r²SCAN+rVV10 run on LiGaS2 [I-42d, tetragonal] finished: mean atomic volume = 19.7 Å3/atom; vs experiment: LiGaS2 (Pna21): volume 20.01 Å³/atom (diffraction)
LDA run on ZrMo2C3 [P6_3/mmc, hexagonal] finished: shear modulus of elasticity = 216 GPa, Young's modulus of elasticity = 532 GPa
r²SCAN+rVV10 run on BeF2 [I4/mcm] finished: formation energy from the elements = -3.33 eV/atom; vs experiment: BeF2 (phase not stated): formation enthalpy -1051.9 kJ/mol, or -3.6341 eV/atom (298 K)
r²SCAN run on NaLi2TaSi4O12 [C2] finished: mass density = 3.83 g/cm3, E_compound − E_competing phases = 34 meV/atom, cohesive energy (E_coh) = 6.13 eV/atom
r²SCAN+rVV10 run on Ga2GeSiSe2 [R3m] finished: mass density = 4.68 g/cm3, E_compound − E_competing phases = 5 meV/atom, cohesive energy (E_coh) = 3.84 eV/atom
r²SCAN run on Si5O2N2 [P2_1, monoclinic] finished: mass density = 2.46 g/cm3, E_compound − E_competing phases = 145 meV/atom, cohesive energy (E_coh) = 5.65 eV/atom
r²SCAN+rVV10 run on V8GaC4 [C2/m, monoclinic] finished: mean atomic volume = 11.1 Å3/atom
derived from HSE06, and from the study of self-trapping (r²SCAN, with the carrier's self-interaction removed), with any spin-orbit correction run on SrTaSbO6 [P312, trigonal] finished: calculated self-trapped electron level above the VBM (any SOC correction included in the gap) = 3.37 eV
r²SCAN run on Pd9Zn3B [P-3m1, trigonal] finished: mass density = 10.46 g/cm3, E_compound − E_competing phases = 45 meV/atom, cohesive energy (E_coh) = 4.02 eV/atom, electronic DOS g(E_F) = 0.67 per eV per atom
r²SCAN+rVV10 run on BaLaSbS2 [P4/nmm, tetragonal] finished: formation energy from the elements = -2.01 eV/atom
HSE06 run on Tl3VO4 [I-42m] finished: calculated energy band gap = 1.86 eV
r²SCAN run on Sr4Al6O12Te [I-43m, cubic] finished: mass density = 3.33 g/cm3, E_compound − E_competing phases = -14 meV/atom, cohesive energy (E_coh) = 6.06 eV/atom
r²SCAN+rVV10 run on RhSiSe3 [R-3, rhombohedral] finished: shear modulus of elasticity = 23 GPa, Young's modulus of elasticity = 59 GPa
HSE06 run on MnTi2O5 [C2/c] finished: calculated E_g (direct) = 2.46 eV
HSE06 run on RbInTe2 [I4/mcm] finished: calculated energy band gap = 1.84 eV
r²SCAN run on IrPt12Ag13 [R-3] finished: mean atomic volume = 16.0 Å3/atom